Q: What does DFT-r2SCAN give for MnNi [P4/mmm]?
A: The net spin moment is 2.40 μB per atom.

In experiments on Mg2Si (Fm-3m), the shear modulus is 47.6 GPa (Voigt average from measured stiffnesses), the Young's modulus is 120 GPa (antifluorite), the Poisson's ratio is 0.18, the C11 is 121 GPa and the C12 is 22 GPa (single crystal, 298 K, adiabatic).
Task: estimate the AM05 result for β-dimagnesium silicide.
Answer: isotropic shear modulus 46.6 GPa, polycrystalline elastic modulus E 109 GPa, isotropic Poisson's ratio 0.170, elastic stiffness c11 118 GPa, elastic stiffness c12 23.7 GPa and elastic stiffness c13 23.7 GPa

Task: estimate the HSE06 with spin-orbit coupling result for indium orthovanadate (InVO₄) [Cmcm] (on the r2SCAN structure).
Answer: calculated smallest direct gap 4.71 eV

Q: What does DFT-PBEsol give for defect chalcopyrite zinc gallium sulfide?
A: The calculated VBM–CBM gap is 2.32 eV.

When BiFeO3 (R3c) is measured, the C11 is 215 GPa (by acoustic pump-probe spectroscopy, on a single crystal).
Q: What does HSEsol give for rhombohedral bismuth iron oxide?
A: The isotropic shear modulus is 44.3 GPa, the polycrystalline elastic modulus E is 118 GPa, the isotropic Poisson's ratio is 0.332, the elastic stiffness c11 is 243 GPa, the elastic stiffness c12 is 129 GPa and the elastic stiffness c13 is 50.2 GPa.

Q: What does PET-OMat, harmonic, on a structure that the potential relaxed and DFT didn't give for eskolaite (chromium sesquioxide) (remark: without LO-TO splitting)?
A: The ω_max(Γ) is 636 cm^-1.

Q: What does r2SCANh give for Ni2TiIn [Fm-3m]?
A: The spin magnetic moment of Ni is 0.00 μB and the spin magnetic moment of Ti is 0.00 μB.

Experimentally, TiNiSn (F-43m) has a volume of 17.47 Å³/atom (diffraction).
Task: estimate the MACE-MPA-0 (a learned potential that was trained on PBE), at its own relaxed structure and not DFT's result for half-Heusler titanium nickel stannide.
Answer: atomic volume 17.5 Å³ per atom

In experiments on PdS2 (Pbca), the volume is 18.99 Å³/atom (diffraction).
Task: estimate the SCAN result for orthorhombic palladium disulfide.
Answer: atomic volume 19.9 Å³ per atom

Q: What does DFT-HSE06 give for L12 FeNi₃?
A: The bulk elastic modulus is 180 GPa.

Measurements on CuZn (Pm-3m) find a Debye temperature of 249 K (β' (CsCl type), from Mössbauer recoilless fraction, about 49 at.% Zn, 67Zn Mössbauer recoilless fraction).
Task: estimate the LAK result for beta-brass (CuZn).
Answer: longitudinal wave velocity v_l 4.69 km s⁻¹, transverse acoustic velocity 2.32 km s⁻¹ and θ_Debye 305 K

As measured, Mg3Bi2 (P-3m1) has a bulk modulus of 37 GPa (trigonal CaAl2Si2-type, 300 K, equation of state fit to powder XRD).
Q: What does optB88-vdW give for trigonal trimagnesium dibismuthide?
A: The bulk elastic modulus is 37 GPa.